DFT results

With r²SCAN, we obtain for Ru5Si4W [P4/mmm] a N(E) within ~0.4 eV of E_F of 0.284 states/eV per atom.
Calculations on a neutral Se-on-P antisite in Zn4P6N12Se [I-43m] (46-atom cell, from the pure elements) with r²SCAN yield a defect formation energy of 7.92 eV.
With mBEEF, we obtain for the (100) surface plane of PdTa3 [Cmmm] (6.9 Å slab) an electron work function of 4.04 eV.
Calculations on substitutional Sn on the Pb site (Sn_Pb) (site 1 of 8) in Pb8S3Se3Te2 [Pm] (1 in every 16 substituted) with TM (remark: doubtful: it includes the strain energy of another functional's geometry) yield a substitutional energy of 0.36 eV.
Calculations on the (100) surface plane of NiTi2 [I4/mcm] (11.9 Å slab) with r²SCAN yield a mean nearest-neighbour (NN) spacing of 2.485 Å, a film thickness measured between the outermost atomic centers of 10.47 Å and a shortest interatomic contact of 2.396 Å.
With TASK, we obtain for the (010) surface plane of LiNaTe [Pnma] (9.1 Å slab) an ionisation energy of 4.74 eV.
With r²SCAN, we obtain for Mo substituting for Ti in geikielite (MgTiO3) [R-3] (1 in 8) (remark: doubtful: the result may have an error that comes from the set-up or the analysis) a largest on-site spin moment of 1.133 μ_B.
Calculations on Al2Cr [I4_1/amd] with PBEsol yield a lowest optical-branch frequency at the BZ center (negative for an imaginary mode) of 129.5 cm-1.
Calculations on a (001)-oriented film of Ca3In4Ni4 (about 8 Å thick, orientation given in the ordered crystal's axes, with gallium in place of the outermost indium) with r²SCAN yield an electron work function of 4.19 eV.
With HSE06, we obtain for the (11-20) surface plane of Co2Si3V [R3m] (3.7 Å slab) (remark: doubtful: it includes the strain energy of another functional's geometry) a surface energy of 2.24 J/m2.
With HSE06, we obtain for the (110) surface of CaLaZnIn [F-43m] (5.3 Å film) a N(E) within ~0.2 eV of E_F of 0.435 states/eV per atom.
With PBEsol, we obtain for Ru5Ir4 [I4/mmm] a formation energy per atom of -0.01 eV per atom.
With HSE06, we obtain for a neutral Cu-on-Ag antisite defect (Cu_Ag) in AgCu4Ti3 [Pmm2] (supercell of 32 atoms) a N(E) within ~0.4 eV of E_F of 0.552 states/eV per atom.
With r²SCAN, we obtain for Ag3TaSSe3 [R3m] an atomic volume of 29.6 Å3/atom.
Calculations on substitutional F on the O site (F_O) (site 2 of 2) in a sheet of Cl2MoO2 (1 in every 8 substituted) with HSEsol yield an ionisation energy of 7.15 eV.
Calculations on P substituting for Sb (4-fold site) in BaPdZnSb2 [Cmme] (1 in 12) with r²SCAN yield a substitutional energy of 0.31 eV.
Calculations on substitutional Pb on the Mo site (Pb_Mo) in Mo3O8Zn2 [P6_3mc] (1 in every 6 substituted) with HSE06 (remark: doubtful: the cells may differ in a second way, such as a distortion that only some of them made, so their differences needn't come from the stated change) yield a substitutional energy of 5.63 eV.
With r²SCAN, we obtain for an isolated sheet of BrRhTe an ionisation energy of 6.03 eV.
Calculations on a neutral Cs vacancy (V_Cs) (site 1 of 2) in Cs2S2Se [Cmc2_1] (supercell of 40 atoms) with r²SCAN yield an average outward movement of the atoms coordinating the defect site of 0.159 Å and a largest atomic shift in the host crystal of 0.251 Å.
With MACE-MPA-0 (machine-learned potential), we obtain for ordered Hg0.5Zn0.5Se [Pna2_1] a formation energy per atom of -0.46 eV per atom.
With HSE06, we obtain for CoNi3 [R-3m] (remark: doubtful: the cell isn't fully relaxed) a N(E) within ~0.4 eV of E_F of 0.450 states/eV per atom, a spin polarisation of the electronic states near the Fermi level of -48.47 % and a largest on-site spin moment of 2.300 μ_B. Measurements on CoNi3 (alloy, Fm-3m) find an ordered moment of 1.9 μB (for Co, neutron diffuse scattering).
With r²SCAN, we obtain for substitutional Se on the Sb site (Se_Sb) in famatinite Cu3S4Sb (1 in every 4 substituted) a cell length a of 5.366 Å, a c of 10.70 Å, a ⟨d_NN⟩ (dopant site, 4-fold coordination) of 2.452 Å and a relative change in volume per atom of -0.578 %.
With rev-vdW-DF2, we obtain for a sheet of ZrTiS2Se2 [P2/m] (1 layer) a N(E) within ~0.2 eV of E_F of 0.134 states/eV per atom.
With PBEsol, we obtain for LaAu10Ag2 [P-1] a N(E) within ~0.4 eV of E_F of 0.299 states/eV per atom.